Task: estimate the PBEsol result for monoclinic AlNi (C2/m).
Answer: V/N 12.6 Å3/atom
When AlNi (Pm-3m) is measured, the volume is 11.96 Å³/atom (diffraction).

Task: estimate the r²SCAN result for InGa2NAsP (Pm).
Answer: reflectance (589 nm) 28.70 %, 589 nm refractive index 3.266, 193 nm refractive index 1.721 and k at 193 nm 2.453